DFT results

[MS-PBEl] Ba₂CaB₂S₆ (space group #12), (1 0 0) facet, t_film = 9.9 Å (remark: doubtful: it includes the strain energy of another functional's geometry): surface formation energy = 0.39 J/m2
[r2SCAN+rVV10] NiAgCu2 (space group I4/mmm), (100) surface, 7.5 Å film: surface formation energy = 1.89 J/m2
[DFT-PBEsol] MnCuGa (space group #194), Fe dopant on a Cu site, substituted fraction x = 1/12: substitution energy = 0.01 eV
[HSE06+D3(BJ)] CuSiO3 (space group Pmma), V substituting for Cu, 25% V (remark: not the ground state): theoretical largest energy gap near the Fermi level = 0.607 eV, theoretical gap between the highest occupied and lowest unoccupied levels = 0.000 eV, cell spin magnetic moment = 4 μB, largest atomic spin magnetic moment = 1.853 μB; vs observed: undoped CuSiO3 (dehydrated dioptase, R-3): band gap = 3.52 eV (powder, 300 K, UV-VIS reflectance)
[DFT-HSE06] MoCoGe, (001)-oriented slab, thickness: approx. 14 Å, indexing: ordered cell: workfunction = 4.42 eV
[r2SCAN+D3(BJ)] Ti₈ZnSb₂ (space group #12), (0 0 1) facet, t_film = 19.1 Å (remark: doubtful: it includes the strain energy of another functional's geometry): surface formation energy = 1.90 J/m2
[PET-MAD-S 1.6 (machine-learned potential)] Cs₄CaF₅ (space group #87), neutral Cs monovacancy, relative to the pure elements, supercell of 30 atoms: E_form = 0.15 eV
[DFT-r2SCAN] Al4NPAs2 (space group Pmm2), O substituting for N, 1 in 4: substitution energy = -2.43 eV